When SrTe (Fm-3m) is measured, the electron affinity is 2.4 eV (temperature dependence of conductivity and thermionic emission). At the DFT (PBE) level, the (110) rock salt strontium monotelluride surface (space group Fm-3m) (9.4 Å thick layer) shows an electron affinity χ of 2.53 eV.

At the HSE06@PBE level, ordered Sn0.25Ge0.75Se0.5Te0.5 (space group Cm) shows a calculated direct gap E_g,dir of 0.577 eV.

Measurements on CrCl3 (R-3) find an ordered moment of 2.86 μB (for Cr, at 5.5 K, by neutron diffraction, on a single crystal). At the PBE+D2 level, rhombohedral chromic chloride shows a largest atomic spin magnetic moment of 2.660 μB.

According to rev-vdW-DF2, a sheet of α-SnO (space group P4/nmm) (5 layers) has an energy of cleavage of 0.42 J m⁻².